r²SCAN+rVV10 run on Li2Ba2Zn15 (space group R-3m) finished: total magnetic moment per atom = 0.00 μ_B/atom
HSE06 run on tetragonal CuCaF4 (space group I4/mcm) finished: calculated minimum vertical gap between the valence and conduction bands = 5.67 eV
HSE06 run on monoclinic ordered LiTe0.5S1.5 (space group P2_1/c) finished: calculated minimum vertical gap between the valence and conduction bands = 1.84 eV, calculated E_g (with SOC) = 1.78 eV [measured: optical gap = 1.95 eV (at an unstated temperature, from the optical absorption spectrum)]
r2SCAN run on (100) sulvanite-type TaCu3Se4 surface finished: E_vac − E_VBM = 4.68 eV
r²SCAN+rVV10 run on cubic Sc2GeSe4 (space group Fd-3m) finished: total magnetic moment per atom = 0.00 μ_B/atom
RPBE run on (10-14) rhombohedral La2PTe surface (space group R-3m), slab: large finished: RPBE ΔE_ads(*H) = 0.178 eV, DFT-RPBE CO adsorption energy = -0.40 eV, RPBE adsorption energy of H relative to that of CO = 0.58 eV
r2SCAN run on Sc6SbS5 (space group C2/m), (10-1) surface finished: E_vac − E_F = 3.07 eV
r2SCAN run on VFeB (space group Pnma) finished: cell volume per atom = 9.6 Å^3/atom
r2SCAN run on orthorhombic GaIr2B (space group Cmcm) finished: minimum site-exchange energy of two unlike atoms = 1.44 eV
r²SCAN+rVV10 run on BaAu2SnS4 (space group C2221), (011) surface finished: E_vac − E_VBM = 5.79 eV
r2SCAN run on rhombohedral Pd6Ca2Sb (space group R-3m), no spin finished: cell volume per atom = 19.1 Å^3/atom
r2SCAN run on (221) A15 BiNb3 surface finished: E_vac − E_F = 3.78 eV
an optimally tuned hybrid with spin-orbit coupling run on orthorhombic BaZnC2N4 (space group Pbca) finished: calculated VBM–CBM gap = 6.20 eV
r2SCAN run on hexagonal InHf2N (space group P6_3/mmc), interstitial oxygen atom (O(i)) finished: binding energy for single-O insertion = 3.19 eV, volume change on inserting one O atom = 10.4 Å^3, total magnetic moment of the cell with one extra O atom relative to the pristine cell = 0.00 μ_B
r2SCAN run on (0001) GaTi2C MAX phase surface (remark: on the Ti side of (0001), nearest to Ti) finished: r2SCAN saddle-point energy for H2 dissociation = 0.07 eV
r2SCAN run on gamma-TaON, neutral missing nitrogen atom (v(N)) finished: net magnetic moment of the vacancy supercell relative to the pristine supercell = 0.00 μ_B
r2SCAN run on tetragonal Ca6RuO8H (space group I4mm) finished: ρ_calc = 3.70 g/cm^3, cohesive energy = 5.37 eV atom⁻¹
r2SCAN run on (111) D8m V5Si3 surface finished: E_vac − E_F = 4.26 eV
PBEsol run on (211) L21 InAu2Yb surface finished: E_vac − E_F = 3.76 eV
r2SCAN run on orthorhombic Ba5Si2N6 (space group P2_12_12_1), neutral missing nitrogen atom (v(N)) finished: net magnetic moment of the vacancy supercell relative to the pristine supercell = 1 μ_B
LDA run on CuAl5 (space group P4/mmm) finished: heat of formation = -0.06 eV atom⁻¹
PBEsol run on V7Ga (space group I4/mmm) finished: heat of formation = -0.07 eV atom⁻¹
r2SCAN run on (11-2) triclinic Ti3MgLa2Sr2O12 surface (space group P1) finished: surface energy per unit area = 1.26 J m⁻²
r2SCAN run on rhombohedral Rh3Mg2Si (space group R-3m) finished: ρ_calc = 7.00 g/cm^3, energy above the lowest-energy combination of other phases = 166 meV/atom, cohesive energy = 4.67 eV atom⁻¹, DOS(E_F) = 0.60 per eV per atom